When Cl1 Ge1 N3 in P21/m (on the lattice of PbN3Cl) is calculated with DFT-r2SCAN, the computed band gap Eg is 2.03 eV.

When As2 In5 Sb3 in Imm2 (-4.5% biaxial strain in the (001) plane, other dimensions held) is calculated with DFT-PBEsol, the lowest zone-centre optic mode frequency (negative when imaginary) is 12.83 cm^-1.

When Ga1 Hf3 In2 Ir3 Mg3 in Imm2 is calculated with DFT (LDA) (remark: doubtful), the hole effective mass mh* harmonically averaged over directions is 0.572 m₀.

When Ge1 S2 in Cmc21 is calculated with r2SCAN+rVV10, the computed band gap Eg is 0.78 eV. In the lab, Ge1 S2 (phase not stated) shows a band gap of 3.4 eV.

We ran SG4 on Ca1 Ir2 Y1 in P4/mmm and found that its electronic density of states near the Fermi level (within about 0.2 eV) is 0.479 states/eV per atom.

When Pd1 Si2 Ti2 in P4/mbm is calculated with MS-B86bl, the electronic density of states near the Fermi level (within about 0.2 eV) is 0.501 states/eV per atom.

When Ta2ZnC in R-3m is calculated with DFT-PBEsol, the elastic Debye temperature θD is 379.4 K.

When B1 Ga2 In1 P4 in R3m (on the lattice of InGa2BAs4) is calculated with DFT-PBEsol, the lowest zone-centre optic mode frequency (negative when imaginary) is 55.29 cm^-1.

When Ge4 O1 S7 in Cm is calculated with DFT (LDA), the conduction-band effective mass is 0.40 m₀.

We ran HSE12s on C1 O3 Sr1 in R3m and found that its elastic stiffness coefficient c13 is 30.92 GPa, its elastic stiffness coefficient c33 is 57.69 GPa, its elastic stiffness coefficient c44 is 24.24 GPa, its Poisson's ratio (Hill) is 0.258, its longitudinal acoustic velocity (polycrystalline average) is 5.149 km s⁻¹ and its aggregate shear-wave velocity VS is 2.942 km s⁻¹. Experimentally, C1 O3 Sr1 (Pnma) has a longitudinal speed of sound of 5.3 km/s (isotropic average from Brillouin elastic constants) and a transverse speed of sound of 2.8 km/s (isotropic average from Brillouin elastic constants).

We ran AM05 on Ge4 O9 Sn1 in C2 (remark: doubtful) and found that its hole effective mass mh* harmonically averaged over directions is 3.583 m₀.

When Au1 Ni1 Zr2 in P4mm is calculated with DFT (LDA), the electronic density of states near the Fermi level (within about 0.2 eV) is 0.685 states/eV per atom and the mean Fermi speed is 3.698 10⁵ m/s.

When Ca1 Mg1 P2 Sr1 in Cmc21 is calculated with PET-MAD-S 1.6 (machine-learned potential), the formation enthalpy is -1.27 eV per atom.

When N4 Na2 Ti1 W1 in I-4 is calculated with MACE-MPA-0 (machine-learned potential), the bulk modulus B0 is 53 GPa.

When Cl2 Hg1 Sb2 Te2 in C2/m is calculated with PET-OMat-S (machine-learned potential), the formation enthalpy is -0.45 eV per atom.

When LaCu2GaGe in I4mm (on the lattice of LaRh2GaGe) is calculated with DFT-r2SCAN, the basal-plane ρe-ph at 300 K is 18.29 uOhm cm, the e-ph resistivity at 300 K (I ∥ c) is 12.99 uOhm cm, the λe-ph is 0.361 and the electron mean free path (EMFP) at 300 K is 9.370 nm.